formula & symmetry & case & lab value & functional & remark & result \\
\hline
ZrSiO$_4$ & No. 216 & neutral v$_\text{Si}$, simulation box of 24 atoms & - & DFT (PBE) & - & net spin moment of the cell 2 μB; largest spin moment on one atom 0.418 μB \\
Hf$_3$Ta$_3$BC$_5$ & No. 1 & O$_\text{C}$ (site 1 of 5), sublattice concentration 1/15 & - & DFT (r2SCAN) & - & density of states within about 0.4 eV of the Fermi level 0.241 states/eV per atom \\
Al$_6$PSb$_2$As$_3$ & No. 6 & - & - & DFT (r2SCAN) & - & density 3.729 g/cm³; mean distance to the nearest neighbour 2.474 Å; lattice constant a 7.116 Å; lattice constant b 4.109 Å; lattice constant c 10.07 Å; β of the conventional cell 90.04 ° \\
InAlSb$_2$ & No. 156 & neutral In$_\text{i}$, vs. pure elements, 36 atoms/cell & - & DFT (LDA) & doubtful: it includes the strain energy of another functional's geometry & defect formation energy 1.08 eV \\
HfTi$_2$GeO$_8$ & No. 6 & - & - & DFT (PBEsol) & - & mean distance from Ti to its 5 nearest neighbours 1.901 Å; mean distance from Ge to its 5 nearest neighbours 1.853 Å \\
beta-WP$_2$ & - & (010) surface, slab thickness = 5.5 Å & - & MACE-MPA-0 (machine-learned potential) & - & surface energy 1.12 J/m2 \\
O3-type NaCrS$_2$ & No. 166 & neutral v$_\text{Cr}$, simulation box of 28 atoms & - & DFT (r2SCAN) & - & mean outward shift of the defect site's first shell of neighbours 0.153 Å; largest shift of a host atom 0.166 Å \\
Cr & - & film with its surfaces parallel to the (001) planes, roughly 10 angstroms thick & - & DFT (PBEsol) & doubtful & lattice constant a 2.814 Å; mean distance to the nearest neighbour 2.382 Å; height between the outermost atoms 8.171 Å \\
Ti$_4$C$_3$N & No. 166 & neutral v$_\text{C}$ (site 2 of 2), vs. pure elements, 32 atoms/cell & - & BLYP & doubtful: it includes the strain energy of another functional's geometry & defect formation energy 1.28 eV \\
beta-PbF$_2$ & - & (111) surface, slab thickness = 17.0 Å & - & DFT (PBEsol) & - & electron affinity 2.46 eV \\
Sb$_2$S$_3$ & No. 12 & - & Sb2S3 (Pnma): formation enthalpy = -151.7 kJ/mol (298 K, EMF of concentration cells) & rVV10 & doubtful: it includes the strain energy of another functional's geometry & energy of formation -0.33 eV/atom \\
ZrTe$_5$ & - & 2D sheet & - & PET-OMAD-S (machine-learned potential) & - & energy of formation -0.49 eV/atom \\
Pb$_6$SSe$_5$ & No. 10 & - & - & DFT (PBE) & - & computed widest gap near the Fermi level 0.417 eV; computed gap between filled and empty levels 0.417 eV \\
MoCrSi$_2$ & No. 4 & (001) surface, slab thickness = 4.7 Å & - & DFT (PBEsol) & - & mean distance to the nearest neighbour 2.329 Å; distance between the film's outermost nuclei 2.987 Å; shortest distance between two atoms 2.230 Å \\
3R-InSe & - & neutral v$_\text{Se}$ (site 2 of 2), simulation box of 28 atoms & - & r²SCAN+D3(BJ) & - & mean outward shift of the defect site's first shell of neighbours -0.316 Å; largest shift of a host atom 0.362 Å \\
6H-ZnS & - & neutral v$_\text{S}$ (site 1 of 3), Zn-rich limit, 36-atom supercell & - & PET-OMAD-S (machine-learned potential) & - & defect formation energy 2.02 eV \\